DFT results

With HSE06, we obtain for hexagonal Hf1 Mo4 N2 Si1 in No. 187 a heat of formation of -0.05 eV per atom.
With PBEsol+DMFT, we obtain for tetragonal B1 C1 Fe1 Sc1 in No. 129 a maximum PM-phase persistent d-shell moment of 1.181 μ_B, a maximum short-time (τ = 0) d-shell moment of 2.028 μ_B and a mass enhancement factor of 2.677.
Calculations on Mn2Ir2Co2GaSi in P-4m2 (+1.5% biaxial strain in the (001) plane) with HSE06 yield a net magnetic moment μ of 1.25 μB per atom.
Calculations on tetragonal strontium trisulfide in No. 113 with r²SCAN yield a volume per atom of 22.6 A^3/atom.
Calculations on tetragonal Ag4 Ba2 Cu1 Ge3 in No. 115 with PET-MAD-S 1.6 (machine-learned potential) yield a lowest zone-center optical phonon frequency (negative if imaginary) of 27.50 cm-1.
Calculations on Al8C2S7O in Cm (-0.75% biaxial strain in the (010) plane) with HSE06 yield a volume per atom of 18.4 A^3/atom.
With PBEsol, we obtain for tetragonal K1 Nb2 O6 Sc1 in No. 121 a heat of formation of -2.66 eV per atom.
With PBEsol, we obtain for Ca2Sr2SiGe in P-4m2 (remark: without LO-TO splitting) an ω_max(Γ) of 213 cm-1.
Calculations on TeS2 in P-3m1 with r²SCAN yield a computed bandgap energy of 0.37 eV.
Calculations on TiGeO4 in C2/m (C2/m order with 75% unlike pairs) with r²SCAN yield a D_calc of 4.642 g/cm³, a mean distance to the closest neighbouring atom of 1.890 Å, an a-axis length of 10.25 Å, a lattice parameter b of 3.710 Å, a cell parameter along the c axis of 7.445 Å and a β angle of the conventional unit cell of 111.2 degrees.
With r²SCAN, we obtain for monoclinic B1 In5 P4 Sb2 in No. 6 a D_calc of 5.120 g/cm³, a mean distance to the closest neighbouring atom of 2.420 Å, an a-axis length of 7.291 Å, a lattice parameter b of 4.157 Å, a cell parameter along the c axis of 10.19 Å and a β angle of the conventional unit cell of 90.60 degrees.
Calculations on orthorhombic Ni3 Ta1 in No. 59 (-1.5% biaxial (001) strain at constant perpendicular cell length) with PET-OMAD-S (machine-learned potential) yield a ΔE vs. the undeformed cell of 9.216 meV per atom and a mean biaxial stress (tension positive) of -8.652 GPa.
With PBEsol, we obtain for hexagonal Co5 Y1 in No. 191 (+1.5% strain applied along the [112̄0] axis) a volume per atom of 13.2 A^3/atom. In experiments on unstrained Co5 Y1 (P6/mmm), the volume is 14.02 Å³/atom (diffraction).
With PET-OMat-S (machine-learned potential), we obtain for Sr2Si3 in Cmcm (+2.4% biaxial strain in the (001) plane, other dimensions held) a ΔE vs. the undeformed cell of 8.322 meV per atom and a mean biaxial stress (tension positive) of 2.115 GPa.
Calculations on HfTiAu2Cu2In2 in I-4 with MACE-MPA-0 (machine-learned potential) (remark: without LO-TO splitting) yield an ω_max(Γ) of 168 cm-1.
With TASK, we obtain for monoclinic Mo1 Nb1 S6 Ta1 in No. 8 a computed bandgap energy of 0.00 eV.